DFT results

crystal; space group; system; functional; result; experiment
Fe3Co2Ni7; P-4m2; +2.4% biaxial strain in the (001) plane, other dimensions held; PW91; "mean density of states in a window of roughly ±0.4 eV centred on EF 0.764 states/eV per atom; spin polarisation in the vicinity of the Fermi level -56.40 %; largest local magnetic moment (spin contribution) 2.915 Bohr magnetons"; -
Ir2AgCuAl12; P3m1, #156; -; WC; mean density of states in a window of roughly ±0.4 eV centred on EF 0.314 states/eV per atom; -
Sr3Ru2O7; I4/mmm; -; PBEsol; "mean density of states in a window of roughly ±0.4 eV centred on EF 0.473 states/eV per atom; spin polarisation in the vicinity of the Fermi level -14.53 %; largest local magnetic moment (spin contribution) 1.163 Bohr magnetons"; -
Ta2NbN3; P-62m, #189; under biaxial strain of -1.5% in the (0001) plane, other dimensions fixed; AM05; mean density of states in a window of roughly ±0.4 eV centred on EF 0.075 states/eV per atom; -
Ni; -; FM state; r2SCAN; "mean density of states in a window of roughly ±0.4 eV centred on EF 1.192 states/eV per atom; spin polarisation in the vicinity of the Fermi level -75.85 %; largest local magnetic moment (spin contribution) 0.744 Bohr magnetons"; Ni (Fm-3m): ordered moment = 0.62 μB (for Ni, neutron scattering)
V3ReS4Se4; P-6m2, #187; -; PBE+D3(BJ); "mean density of states in a window of roughly ±0.4 eV centred on EF 0.540 states/eV per atom; spin polarisation in the vicinity of the Fermi level -4.49 %; largest local magnetic moment (spin contribution) 0.811 Bohr magnetons"; -
Zr3Mo2VN6; P3m1, #156; -; PBE; "mean density of states in a window of roughly ±0.4 eV centred on EF 0.464 states/eV per atom; spin polarisation in the vicinity of the Fermi level 1.13 %; largest local magnetic moment (spin contribution) 0.373 Bohr magnetons"; -
Ni7Ge2Si2; P3m1, #156; under 6 GPa pressure; AM05; mean density of states in a window of roughly ±0.4 eV centred on EF 0.498 states/eV per atom; -